tetragonal Ba2TiZrO6 (P4/mmm, no. 123), at 6 GPa; DFT-PBEsol; computed band gap: 1.87 eV [experiment: Ba2TiZrO6 (alloy, Pm-3m) at ambient pressure: band gap = 3.3 eV (diffuse reflectance)]
monoclinic Sn2GeSiO8 (P2/m, no. 10), -3% biaxial strain in the (001) plane, other dimensions held; rigid-ion Morse (force field); energy relative to the unstrained cell: 36.59 meV/atom; mean in-plane stress, positive in tension: -20.17 GPa
Cr3Os5B2 (P4/mbm); DFT-PBE; largest spin moment on one atom: 2.070 μB
orthorhombic MnCu3 (Cmmm, no. 65), +0.75% uniaxial strain along [010]; DFT-PBEsol (remark: not the ground state); computed band gap: 0.00 eV
rhombohedral AgFeC2O6 (R-3, no. 148), -1% uniaxial strain along [0001]; DFT-PBE (remark: not the ground state); net magnetic moment: 0.50 μB per atom
orthorhombic Zn5SSe3Te (Imm2, no. 44); DFT (LDA) (remark: doubtful: it includes the strain energy of another functional's geometry); formation energy: -0.60 eV per atom
trigonal ordered Mg0.25Cd0.75S (P3m1, no. 156); DFT-PBE; computed band gap: 1.44 eV
hcp copper (P6_3/mmc, no. 194), +3% biaxial strain in the (11-20) plane; DFT-PBEsol (remark: doubtful); energy relative to the unstrained cell: 13.61 meV/atom; mean in-plane stress, positive in tension: 8.408 GPa
trigonal NbWO4 (P-3m1, no. 164); SCAN (remark: doubtful: it includes the strain energy of another functional's geometry); formation energy: -2.13 eV per atom
WC-type molybdenum mononitride; rSCAN; volume: 10.1 Å³ per atom [experiment: MoN (P63mc): volume = 10.01 Å³/atom (diffraction)]
Ga2AlNAs2 (Pm); DFT-PBE; formation energy: -0.26 eV per atom
hexagonal SbNbBi2I2 (P-6m2, no. 187); MS2; density of states within about 0.2 eV of the Fermi level: 0.688 states/eV per atom
trigonal BaSrReSnO6 (P3m1, no. 156); DFT-PBEsol; computed band gap: 0.00 eV
tetragonal Pb4C3Ge (P-4m2, no. 115); DFT-r2SCAN; volume: 21.8 Å³ per atom
hexagonal YNi3Ga2 (P6/mmm, no. 191); DFT-PBE; formation energy: -0.55 eV per atom
monoclinic PtPdNi2Si4 (Pm, no. 6); rev-vdW-DF2; density of states within about 0.2 eV of the Fermi level: 0.254 states/eV per atom
monoclinic LaYCo4Au4As4 (Pm, no. 6); DFT-PBEsol; density of states within about 0.4 eV of the Fermi level: 0.763 states/eV per atom; spin polarisation near the Fermi level: -15.51 %; largest spin moment on one atom: 0.499 μB
Mn3Ni3Sn2 (Pm); MACE-MPA-0 (machine-learned potential); lowest optical phonon at the zone centre (negative if imaginary): 63.90 cm⁻¹
orthorhombic GaIn2As3 (Cmcm, no. 63), at 2 GPa; DFT-PBEsol; density of states within about 0.4 eV of the Fermi level: 0.472 states/eV per atom
SnGe3Se4 (Pm); optB88-vdW (remark: doubtful: the gap is so narrow that the bands may be crossed or inverted); computed band gap: 0.10 eV
cubic Sr2FeOsO6 (Fm-3m, no. 225); DFT-PBE; formation energy: -1.91 eV per atom
orthorhombic ordered W0.5Mo0.5O3 (Cmmm, no. 65), at 10 GPa; DFT-PBEsol; volume: 14.2 Å³ per atom
In6Al2N7As (Cm); PET-OMAD-S (machine-learned potential); lowest optical phonon at the zone centre (negative if imaginary): 38.03 cm⁻¹
tetragonal Sr2TaSnO6 (P4/mmm, no. 123); RPBE (remark: doubtful: it includes the strain energy of another functional's geometry); formation energy: -2.30 eV per atom